compound & space group & case & experimental value & theory & remark & result \\
\hline
NbMo2O8 & P-3m1 & - & - & r2SCAN meta-GGA & - & theoretical density 3.87 g/cm3; E_hull (compound itself excluded from the hull) 77 meV per atom; cohesive energy per atom 5.96 eV/atom; DOS at the Fermi level 0.29 per eV per atom \\
Hg2Ir2O7 & Fd-3m & (331) surface & - & r2SCAN+rVV10 & - & surface energy per unit area 1.53 J/m2 \\
Y4GeSe3 & I4/mmm & - & - & DFT (PBEsol) & - & bulk modulus K 82 GPa \\
cubic perovskite ScRh3B & - & - & - & r2SCAN meta-GGA & - & bulk modulus K 214 GPa \\
Li2Mn3O7 & P-1 & - & - & r2SCAN+U & the magnetic order is undecided & max. atomic moment 2.60 μ_B; magnetization 0.89 T; magnetic energy difference ΔE = E_other − E_FM (lowest-energy other order) 0.0 meV per magnetic atom \\
PrRhSi2 & Cmcm & (131) surface plane & - & r2SCAN meta-GGA & - & surface energy per unit area 1.40 J/m2 \\
EuRuIn5 & P4/mmm & - & - & r2SCAN meta-GGA & - & bulk modulus K 68 GPa \\
Li4CdO3 & R-3m & - & - & r2SCAN meta-GGA & - & total (electronic + ionic) dielectric constant used for polaron modeling 10.1; ⟨ħω_LO⟩ 71 meV \\
Ce3TlO & Pm-3m & (310) surface plane & - & r2SCAN+rVV10 & - & work function Φ 2.86 eV \\
Pd13B2 & P-1 & N in an interstitial position (N_i) & - & r2SCAN meta-GGA & - & E_b of one added N atom -1.25 eV; volume occupied by a single inserted N atom 11.3 Å3; net spin moment change of the simulation cell after inserting one nitrogen atom 0.00 μ_B \\
Ag4CdGe2S7 & Cc & - & - & HSE06 hybrid DFT & - & theoretical minimum direct band gap 1.92 eV; theoretical density 4.71 g/cm3; E_hull (compound itself excluded from the hull) 3 meV per atom \\
Sr2Ga & Pnma & - & - & r2SCAN+rVV10 & - & interlayer sliding barrier 6.45 meV/Å^2; interlayer slip barrier (harder-to-shear interface if there are two) 6.45 meV/Å^2 \\
W2Si & Fddd & (133) surface plane & - & DFT (PBEsol) & - & surface energy per unit area 2.82 J/m2 \\
HfTaN2 & P4/mmm & (100) surface plane & - & r2SCAN+rVV10 & - & surface energy per unit area 2.43 J/m2 \\
wurtzite SiC & - & (10-10) surface plane & SiC (4H, P63mc): electron affinity 3.17 eV; SiC (cubic, F-43m): ionisation energy 7 eV (photoemission threshold) & DD-RSH-CAM, as a correction to r2SCAN+rVV10 & - & ionisation energy (DD-RSH-CAM) 6.26 eV; DD-RSH-CAM electron affinity 2.83 eV \\
TaRuB & Pmma & (001) surface plane & - & r2SCAN+rVV10 & - & surface energy per unit area 3.55 J/m2 \\
CO2 & Pa-3 & interstitial H & - & r2SCAN+rVV10, against HSE06's band edges & - & energy separation between the deepest defect level and the nearest band edge 3.87 eV; donor ionisation energy (E_C − E_D) 4.87 eV; acceptor ionization energy 5.34 eV; defect formation energy of interstitial hydrogen in the +1 charge state for E_F at the top of the valence band -1.22 eV \\
CeHf2N4 & Pnma & - & - & r2SCAN+rVV10 & - & theoretical density 10.36 g/cm3; E_hull (compound itself excluded from the hull) 40 meV per atom; cohesive energy per atom 7.13 eV/atom \\
Ca7Ce8CrRe8H48 & F-43m & - & - & HSE06 hybrid DFT & - & theoretical band gap 1.02 eV \\
K3O(NO2) & I4cm & (100) surface plane & - & r2SCAN meta-GGA & - & surface energy per unit area 0.30 J/m2 \\
Li2W2O7 & P-1 & - & volume 12.26 Å³/atom (diffraction) & r2SCAN meta-GGA & - & atomic volume 12.4 Å^3/atom \\
Sn(CO3)2 & Pa-3 & - & - & r2SCAN+rVV10 & - & bulk modulus K 76 GPa \\
MgScAlO4 & P21/m & - & - & derived from HSE06, and from the study of self-trapping (r2SCAN, with the carrier's self-interaction removed), with any spin-orbit correction & - & theoretical energy gap, corrected for any spin-orbit coupling, minus the depth of the self-trapped hole (STH) state measured from the VBM 3.86 eV \\
Sc10As3Se3 & P-62m & - & - & r2SCAN meta-GGA & - & net magnetic moment μ 0.00 Bohr magnetons per atom \\
Tm3N2 & R-3m & - & - & r2SCAN+D4 & - & interlayer sliding barrier 6.01 meV/Å^2; interlayer slip barrier (harder-to-shear interface if there are two) 6.01 meV/Å^2 \\
beta-Nb2C & - & (10-10) surface plane & - & r2SCAN meta-GGA & - & surface energy per unit area 3.10 J/m2 \\
Sc7Ir2S2 & Imm2 & - & - & r2SCAN meta-GGA & - & atomic volume 19.4 Å^3/atom \\
tetradymite-type Sb2Te2Se & R-3m & scheme: MBD-FI, parts: layers & - & HSE06 without dispersion (on r2SCAN+rVV10's structures) & - & exfoliation energy (HSE06, no vdW correction) 1.1 meV/Å^2 \\
Bi2ZrO5 & P2_1/c & treated as non-magnetic & - & r2SCANh & - & formation energy from the elements -2.13 eV/atom \\
Zn2SiO4 phase IV & - & - & - & HSE06 hybrid DFT & - & net magnetic moment μ 0.00 Bohr magnetons per atom \\
TiNb2C2 & C2/c & - & - & r2SCAN meta-GGA & - & atomic volume 12.9 Å^3/atom \\
AgAu3S2 & R-3m & - & - & r2SCAN meta-GGA & - & formation energy from the elements -0.12 eV/atom \\